| formula | symmetry | system | method | result | observed |
|---|---|---|---|---|---|
| GaAl2BSb4 | Pm | - | SevenNet-l3i5 (machine-learned potential) | polycrystalline shear modulus in the Voigt-Reuss-Hill approximation 21.54 GPa; aggregate Young's modulus Y (VRH) 56.82 GPa; maximum zone-centre vibrational frequency of the computational cell 420.7 cm⁻¹; excess enthalpy over a mechanical mixture of Pmm2 GaAl₃Sb₄ and Pmm2 GaB₃Sb₄ 54.13 meV per atom; Poisson's ratio (Voigt–Reuss–Hill average) 0.319; Vickers hardness predicted by an empirical model 3.252 GPa | - |
| PtIrSr₂N₂ | Pmmm | - | MACE-MPA-0 (machine-learned potential) | formation energy per atom -0.6 eV per atom | - |
| In₂AgSb | Cm | - | DFT-LDA | electronic density of states near the Fermi level (within about 0.2 eV) 0.450 states/eV per atom | - |
| Mg2Y2LuIn | P-3m1 | - | r2SCAN meta-GGA | lowest zone-center optical phonon frequency (negative if imaginary) 76.33 cm⁻¹ | - |
| BiTlNa₂I₆ | R3 | - | GGA-PBEsol | harmonic mean of the directional hole effective masses 0.577 m_e; polycrystalline shear modulus in the Voigt-Reuss-Hill approximation 4.23 GPa; aggregate Young's modulus Y (VRH) 11.52 GPa; elastic stiffness c11 18.18 GPa; elastic stiffness c12 11.06 GPa; elastic stiffness c13 11.85 GPa | - |
| Ni₂TiZrGe₂ | R3m | - | HISS | calculated band gap 0.8 eV | - |
| wurtzite AlN | - | under biaxial strain of -1.6% in the (112̄0) plane | GGA-PBEsol | atomic volume 10 Å3/atom | unstrained AlN (P63mc): volume 10.43 Å³/atom (diffraction) |
| TlCs₄F₅ | I4 | - | GGA-PBEsol | lowest zone-center optical phonon frequency (negative if imaginary) 29.97 cm⁻¹; mean electronic dielectric constant ε∞ 2.688; n_avg (long-wavelength limit, mean over directions) 1.639; birefringence (ne − no) 0.000 | - |